DFT (LDA) run on alpha-germanium monosulfide, ultrathin sheet, 3-layer stack finished: ionization potential (IP) = 5.36 eV; vs observed: GeS (orthorhombic (GeS-type, Pnma)): ionisation energy 5.7 eV (photoemission)
SevenNet-0 (machine-learned potential) run on AlB2MnV (Amm2, No. 38) finished: lowest optical-branch frequency at the BZ center (negative for an imaginary mode) = 142.6 cm-1
DFT-r2SCAN run on BaFeO3 (Pm-3m, No. 221) finished: c44 = 123.8 GPa, maximum local spin moment = 3.293 Bohr magnetons, VRH Poisson's ratio = 0.245, longitudinal wave speed cL in a polycrystal = 6.676 km s⁻¹, polycrystalline transverse sound velocity = 3.881 km s⁻¹, ΘD (elastic) = 556.5 K
DFT-PBE run on AuBiNi2(1 1 0) slab (Fm-3m, No. 225), slab thickness = 4.4 Å finished: work function Φ = 4.22 eV
DFT-PBE run on magnesium aluminate (Imma, No. 74), neutral magnesium monovacancy (V_Mg), 28-atom supercell (remark: doubtful) finished: total spin magnetic moment of the cell = 2 Bohr magnetons
HSE06@PBE run on Al2O7Si2(0 0 1) slab (C2/c, No. 15), slab thickness = 8.8 Å finished: ionization potential (IP) = 8.30 eV
DFT-PBE run on zinc tin arsenide (R3m, No. 160), selenium atom occupying an arsenic lattice site (Se_As) (next to 1 Sn and 3 Zn), 25% Se-doped finished: unit-cell edge length a = 4.190 Å, c-axis length = 21.57 Å, mean dopant–neighbour distance over the 4 closest atoms = 2.659 Å, volume change per atom = 3.886 %
DFT-PBE run on AlAs4In4P(11-20) slab (R3m, No. 160), slab thickness = 4.3 Å finished: ionization potential (IP) = 5.28 eV
PBEsol0 run on barium tritelluride (P-421m, No. 113) finished: computed bandgap energy = 1.82 eV
PW91 run on CoPtSi2(1 0 0) slab (Pmn21, No. 31), slab thickness = 6.8 Å finished: work function Φ = 4.68 eV
HSE06@PBE run on As2CaZn2(10-11) slab (P-3m1, No. 164), slab thickness = 6.4 Å finished: ionization potential (IP) = 5.16 eV
DFT-PBEsol run on β-germanium nitride, neutral nitrogen monovacancy (V_N) (site 1 of 2), 28-atom supercell finished: average outward displacement of the defect's nearest neighbors = -0.107 Å, displacement d_max of the most displaced host atom = 0.108 Å
DFT (LDA) run on IrO2 (P42/mnm), (100) surface, 11.4 Å film (remark: doubtful: it includes the strain energy of another functional's geometry) finished: surface energy σ = 2.59 J/m^2
DFT-PBE run on C4NbZr3(11-20) slab (R-3m, No. 166), slab thickness = 4.9 Å finished: average DOS within approximately ±0.2 eV of the Fermi level = 0.418 states/eV per atom
DFT-PBEsol run on HfSSe (P3m1), sheet, 4 layers (remark: doubtful) finished: EA = 5.54 eV
DFT-PBEsol run on beta-NOTa(0 0 1) slab, slab thickness = 10.3 Å finished: EA = 5.15 eV